Hf₂TaC₃ (C2/m, No. 12), 50% unlike-species pairs, C2/m ordering | DFT (r2SCAN) | volume per atom 11.9 A^3/atom
ZrMoCSi (R3m, No. 160) | DFT-PBEsol | volume per atom 14.2 A^3/atom
CoPt₃Cu₃ (Imm2, No. 44), +1.5% (001) biaxial strain | DFT-PBEsol | volume per atom 13.2 A^3/atom
MgGe₂SnO₅ (P3m1, No. 156) | rev-vdW-DF2 | volume per atom 15.0 A^3/atom
ordered Hf₀.₅Zr₀.₅SeTe (P2/m, No. 10), under uniaxial strain of +1.2% in the [001] direction | rVV10 | volume per atom 29.1 A^3/atom
lutetium monosilicide (Cmcm, No. 63) | DFT-PBEsol | volume per atom 19.4 A^3/atom
ordered Hf₀.₂Ti₀.₈N (I4/m, No. 87) | GFN1-xTB (tight binding) | volume per atom 9.3 A^3/atom
TaNO (C2/m), -1.6% biaxial strain in the (001) plane | PET-OMAD-S (machine-learned potential) | volume per atom 13.1 A^3/atom [measured: unstrained TaNO (C2/m): volume = 13.51 Å³/atom (diffraction)]
Nb₃V₂N₅ (R3̄m, No. 166), P = 6 GPa | DFT-PBE | volume per atom 9.8 A^3/atom
C15 CaAl2 (Fd-3m) | PET-MAD-S 1.6 (machine-learned potential) | volume per atom 21.3 A^3/atom [measured: volume = 21.49 Å³/atom (diffraction)]
ordered Si₀.₅Ge₂.₅N₄ (I4̄, No. 82), -2% (001) biaxial strain | DFT-PBE | volume per atom 11.1 A^3/atom
ErFeNiSi₂ (I4̄m2, No. 119) | DFT-PBE | volume per atom 14.8 A^3/atom
tungstic oxide (Pm3̄m, No. 221) | WC | volume per atom 13.7 A^3/atom [measured: WO3 (P21/c): volume = 13.22 Å³/atom (diffraction)]
InSn (P6₃/mmc, No. 194) | revPBE | volume per atom 31.0 A^3/atom
ordered Sn₀.₂Si₀.₈ (R3̄m, No. 166), +1.2% (101̄0) biaxial strain | GFN1-xTB (tight binding) | volume per atom 24.0 A^3/atom
Cu₃NF₃ (Pm3̄m, No. 221) | DFT-PBE | volume per atom 10.7 A^3/atom